| formula | symmetry | case | method | remark | result | lab value |
|---|---|---|---|---|---|---|
| AlB6N4P3 | R3m | - | HSE06 | - | calculated widest band gap in the vicinity of the Fermi level 0.614 eV; calculated energy separation between the highest filled and lowest empty states 0.614 eV | - |
| NiO2 | P63mc, #186 | ultrathin sheet, 2 ML | optPBE-vdW | - | effective mass of electrons 0.92 m_e | - |
| B2 PdCu | Pm-3m, #221 | Ag_Pd defect, site fraction 1/16 | PBEsol | - | energy of substitution 0.09 eV | - |
| trigonal Ge2Bi2Te5 | - | P_Te defect (next to 3 Bi and 3 Ge), site fraction 1/20 | r2SCAN+rVV10 | doubtful | energy of substitution 0.96 eV | - |
| Zn2GeO4 | I41/amd, #141 | Sn_Ge defect, site fraction 1/4 | PBEsol | - | calculated energy separation between the highest filled and lowest empty states 1.074 eV | - |
| RbBr | R3m | - | r2SCAN+D4 | - | volume per atom 41.0 Å^3/atom | RbBr (Fm-3m): volume = 40.65 Å³/atom (diffraction) |
| ThSi2-type USi2(100) slab | - | film thickness 5.8 Å | HSE06 | - | average DOS within approximately ±0.2 eV of the Fermi level 0.546 states/eV per atom | - |
| Hg5SeTe4 | I-4 | Au substituting for Hg (next to 4 Te), 1 in 15 | PBEsol | - | energy of substitution 0.61 eV | - |
| ordered Hg0.4Zn0.6S(100) slab | Imm2, #44 | film thickness 3.9 Å | r2SCAN+rVV10 | doubtful: it includes the strain energy of another functional's geometry | E_surf 0.43 J/m² | - |
| Ba3LaO4 | P-1 | N substituting for O (next to 4 Ba and 2 La), 1 in 16 | r²SCAN | - | cell parameter a 3.817 Å; lattice parameter b 6.679 Å; lattice constant c 6.698 Å; mean dopant-site bond length (CN = 6) 2.709 Å; ΔV_atom/V_atom 0.812 % | - |
| ZrTiSe2Te2 | P2/m | sheet, 3 layers | r2SCAN+SOC | - | work function 5.14 eV | - |
| La2RuNi3Si4 | P-4m2 | Cu substituting for Ru, 1 in 4 | AM05 | doubtful: it includes the strain energy of another functional's geometry | energy of substitution 0.85 eV | - |
| LuAlH5F | I4mm, #107 | - | HSE06 | - | ρ 3.441 g/cm3; average distance from each atom to its closest neighbor 1.765 Å; cell parameter a 5.305 Å; lattice constant c 7.749 Å; avg. NN distance (H) 1.704 Å | - |
| Ga2Al | P4/mmm | (001) surface, 6.1 Å film | r²SCAN | - | E_surf 0.67 J/m² | - |
| Sr3CaFe4O12 | Amm2 | - | r²SCAN | - | average DOS within approximately ±0.4 eV of the Fermi level 0.158 states/eV per atom; spin polarization near EF 3.62 %; maximum local spin moment 3.261 Bohr magnetons | - |
| Sn2GeSe3(11-20) slab | P3m1, #156 | film thickness 8.2 Å | HISS | - | calculated smallest valence-to-conduction band gap at the same k-point 1.609 eV | - |
| Sr5MgIn4(110) slab | P4/mmm, #123 | film thickness 11.4 Å | HSE12s | doubtful | average DOS within approximately ±0.2 eV of the Fermi level 0.582 states/eV per atom | - |
| Mg3Ru2Ga3 | P-62m, #189 | Ni_Ru defect, site fraction 1/6 | HSE06 | - | average DOS within approximately ±0.4 eV of the Fermi level 0.358 states/eV per atom | - |
| Zr3TaTe8 | R-3m, #166 | ultrathin sheet, 2 ML | rVV10 | - | work function 4.81 eV | - |
| K6MnTe4 | P63mc | neutral Mn-on-Te antisite (7-fold site), 44-atom cell, from the pure elements | HSE06 | doubtful: it includes the strain energy of another functional's geometry | formation enthalpy 6.12 eV | - |
| Sr2Ir4SnSb3 | P-4m2, #115 | V_Sb (q = 0) defect (4-fold site), pure-element reservoirs, 30-atom supercell | r2SCAN+SOC | doubtful: it includes the strain energy of another functional's geometry | formation enthalpy 2.77 eV | - |
| CoAuIn(11-20) slab | P3m1, #156 | film thickness 4.4 Å | vdW-DF-cx | - | work function 4.38 eV | - |
| Ga2MnWO8(100) slab | Cmmm, #65 | film thickness 9.5 Å | HSE06 | - | calculated band gap 0.89 eV | - |
| TaTi2SiC4 | P3m1, #156 | - | MGGAC | - | average DOS within approximately ±0.2 eV of the Fermi level 0.264 states/eV per atom | - |
| WMo2VSe8 | P3m1, #156 | Se_i (q = 0) defect, periodic cell with 36 atoms | HSE03 | - | net μ_spin per cell 3.097 Bohr magnetons; maximum local spin moment 1.265 Bohr magnetons | - |
| Hg2TeBr3 | P21/c, #14 | - | HSE06+D3(BJ) | - | calculated widest band gap in the vicinity of the Fermi level 2.724 eV; calculated energy separation between the highest filled and lowest empty states 2.724 eV | band gap = 2.03 eV (optical absorption edge) |
| ordered Hf0.125Ti0.875N | Cmmm, #65 | V_Ti (q = 0) defect (site 3 of 4), periodic cell with 32 atoms | PBEsol | - | average DOS within approximately ±0.4 eV of the Fermi level 0.358 states/eV per atom | - |
| Mg8SbAs3N2 | Amm2, #38 | - | HSE06 | doubtful: it includes the strain energy of another functional's geometry | E_mix (ref. Mg4Sb2N and Mg4As2N, both I4/mmm) 12.37 meV atom⁻¹ | - |
| Zr2Ni2Au | P4/mbm | W substituting for Zr, 1 in 12 | WC | doubtful: it includes the strain energy of another functional's geometry | energy of substitution 2.07 eV | - |
| Zr5Mo | P4/mmm, #123 | - | MACE-MPA-0 (machine-learned potential) | - | VRH shear modulus G 24.67 GPa; Young's modulus (Voigt–Reuss–Hill average) 68.35 GPa; C11 139.0 GPa; C12 74.48 GPa; C13 84.80 GPa; C33 128.8 GPa | - |
| Ba2Pd6CuP | R-3m | (11-20) surface, 13.6 Å film | HSEsol | doubtful: it includes the strain energy of another functional's geometry | E_surf 0.93 J/m² | - |
| NbIr | P4/mmm | - | PBEsol+DMFT | - | maximum long-time d-shell magnetic moment in the paramagnetic phase 0.112 Bohr magnetons; max. instantaneous d moment 1.714 Bohr magnetons | - |